First-principles data

Crystal & Space group & Theory & Result & experiment \\
\hline
MnO₄Sc₂ & Fd3̄m & DFT-HSE06 & Young's modulus in HSE06 187 GPa; shear modulus in HSE06 72 GPa; bulk modulus 157.7 GPa & - \\
scheelite strontium tungsten oxide & I4₁/a & DFT-HSE06 & Young's modulus in HSE06 87 GPa; shear modulus in HSE06 34 GPa; bulk modulus 67.7 GPa & bulk modulus 63 GPa (scheelite, powder, ADXRD in diamond-anvil cell) \\
NiO₆SrTe & P312 & DFT-HSE06 & Young's modulus in HSE06 146 GPa; shear modulus 56.8 GPa; bulk modulus 113 GPa; shear modulus of the softest plane and direction 37.4 GPa & - \\
BaCr₂O₄ & Pmmn & DFT-HSE06 & Young's modulus in HSE06 140 GPa; shear modulus in HSE06 53 GPa; bulk modulus 131.3 GPa & - \\
KBi5S8 & Cm & DFT-HSE06 & Young's modulus in HSE06 24 GPa; shear modulus 10 GPa; bulk modulus 18 GPa; shear modulus of the softest plane and direction 3.4 GPa; least Poisson's ratio over all directions -0.240 & - \\
columbite-type calcium metaniobate & - & DFT-HSE06 & Young's modulus in HSE06 136 GPa; shear modulus 52.8 GPa; bulk modulus in HSE06 109 GPa & - \\
Ba4OF6 & P63mc & DFT-HSE06 & Young's modulus in HSE06 28 GPa; shear modulus in HSE06 10 GPa; bulk modulus in HSE06 44 GPa; Young's modulus over density 5.52 GPa cm³/g & - \\
lanthanum yttriate & Ibca & DFT-HSE06 & Young's modulus in HSE06 145 GPa; shear modulus in HSE06 55 GPa; bulk modulus in HSE06 134 GPa; Young's modulus over density 26.2 GPa cm³/g & - \\